Calculated properties

We ran HSE06, as a correction to r2SCAN+rVV10 on the (01-12) surface of Cs2PrTe2Br [P-3m1] (against: GaAs) (remark: 4f levels left out) and found that its IP (HSE06) is 4.60 eV and its electron affinity (EA) from the HSE06 hybrid functional is 2.41 eV.

We ran r2SCAN+rVV10 on Bi2 K1 Nb13 [No. 129] and found that its ρ_calc is 7.64 g/cc, its signed distance to the hull of all other phases (positive above) is 43 meV/atom, its cohesive energy of the solid is 5.91 eV atom⁻¹ and its Fermi-level density of states is 1.03 per eV per atom.

When Ga2 In1 S4 [No. 44] is calculated with r2SCAN+rVV10, the shear modulus of elasticity is 24 GPa and the Young's modulus is 59 GPa.

We ran r2SCAN meta-GGA on Ca1 Nb2 O4 [No. 57] and found that its shear modulus of elasticity is 74 GPa and its Young's modulus is 193 GPa.

We ran r2SCAN meta-GGA on C14 Hf21 N1 Sb13 Tl1 [No. 146] and found that its bulk modulus is 44 GPa.

We ran r2SCAN+rVV10 on LiScS2 [R-3m] and found that its total magnetic moment per atom is 0.00 μ_B/atom.

When InN [Pm-3n] is calculated with G0W0@r2SCAN (with r2SCAN's spin-orbit coupling added), the calculated Eg^dir (G0W0+SOC) is 0.69 eV and the calculated G₀W₀+SOC gap difference Eg(direct) − Eg(fundamental) is 0.00 eV.

In the lab, Cl2 Zn1 (P21/c) shows a volume of 25.33 Å³/atom (diffraction). We ran r2SCAN meta-GGA on Cl2 Zn1 [No. 164] and found that its volume is 22.2 A^3/atom.

When Ta1 W8 [No. 139] is calculated with r2SCAN meta-GGA, the ρ_calc is 18.91 g/cc, the signed distance to the hull of all other phases (positive above) is 0 meV/atom, the cohesive energy of the solid is 8.02 eV atom⁻¹ and the Fermi-level density of states is 0.35 per eV per atom.

We ran r2SCAN+rVV10 on F2 Mo1 O4 Sn1 [No. 11] and found that its total magnetic moment per atom is 0.00 μ_B/atom.

We ran TASK on Al4 Be2 Ga2 O11 [No. 15] and found that its calculated TASK lowest direct band gap minus fundamental band gap is 0.06 eV.

We ran r2SCAN meta-GGA on Nd8 O9 Se3 [No. 11] and found that its volume is 19.3 A^3/atom.

We ran HSE06 hybrid DFT on Cs1 K1 Si2 [No. 142] and found that its calculated min. direct gap is 1.98 eV and its calculated fundamental gap including spin–orbit effects is 1.83 eV.

When La1 O13 Sr3 Ta3 [No. 1] is calculated with HSE06 hybrid DFT, the calculated electronic band gap is 4.77 eV.

When N3 Re4 Sc1 [No. 187] is calculated with r2SCAN meta-GGA, the ρ_calc is 15.27 g/cc, the cohesive energy of the solid is 6.54 eV atom⁻¹ and the Fermi-level density of states is 0.264 per eV per atom.

When B1 K1 O5 Si1 Zn1 [No. 170] (no spin) is calculated with r2SCAN meta-GGA, the ΔHf is -2.36 eV atom⁻¹.

When Cl1 Cs1 F6 Na1 Sb1 [No. 36] is calculated with G0W0@r2SCAN, before the exciton, the calculated fundamental gap from G0W0 without electron–hole interaction is 7.93 eV.

When Ni [No. 194] is calculated with r2SCAN meta-GGA, the ΔHf is 0.02 eV atom⁻¹.

As measured, AlSb (F-43m) has a band gap of 1.6 eV (zincblende, 0 K). We ran HSE06 hybrid DFT on zinc-blende AlSb and found that its calculated electronic band gap is 1.77 eV.

We ran r2SCAN+rVV10 on Ag5 Bi1 Cs12 Cu1 Se4 Te20 V5 [No. 22] and found that its volume is 37.8 A^3/atom.

We ran r2SCAN meta-GGA on K1 O5 Pd1 Rb1 Te1 [No. 11] and found that its ΔHf is -1.33 eV atom⁻¹.

When La1 Pd4 S8 Th1 [No. 82] is calculated with r2SCAN+rVV10, the ΔHf is -1.16 eV atom⁻¹.

We ran HSE06 hybrid DFT on NiCo2MnNb2O9 [P-3] and found that its calculated min. direct gap is 2.91 eV.

We ran r2SCAN+rVV10 on Cd4ZnBe3S8 [P1] and found that its shear modulus of elasticity is 31 GPa and its Young's modulus is 82 GPa.

We ran r2SCAN+rVV10 on Cl5 Tl3 Zn1(101) [No. 140] and found that its ionisation energy is 6.76 eV.

We ran r2SCAN meta-GGA on Bi1 O3 Y3(100) [No. 12] and found that its surface energy per unit area is 0.77 J m-2.

When Ag1 Mn2 Si2 Te6 [No. 163] is calculated with r2SCAN meta-GGA, the highest magnetic moment on any atom is 4.44 Bohr magnetons, the saturation magnetisation μ_0M_s is 0.35 T, the magnitude of the spin polarization at the Fermi level is 45 % and the E(lowest non-FM order) − E(FM) is 5 meV per magnetic atom.

We ran r2SCAN meta-GGA on O6 Ra4 Ti1 [No. 139] and found that its ΔHf is -2.91 eV atom⁻¹.

When As1 In4 P2 Sb1 [No. 7] is calculated with HSE06 hybrid DFT, the calculated min. direct gap is 0.86 eV and the calculated fundamental gap including spin–orbit effects is 0.75 eV.

When BaSc4Os2Sn [Cmcm] is calculated with r2SCAN+rVV10, the ΔHf is -0.56 eV atom⁻¹.

When B1 In1 Sc1 [No. 166] is calculated with r2SCAN meta-GGA, the ΔHf is -0.58 eV atom⁻¹.

When the (111) surface of Ca2Pd6B [Fm-3m] is calculated with r2SCAN meta-GGA, the surface energy per unit area is 1.32 J m-2.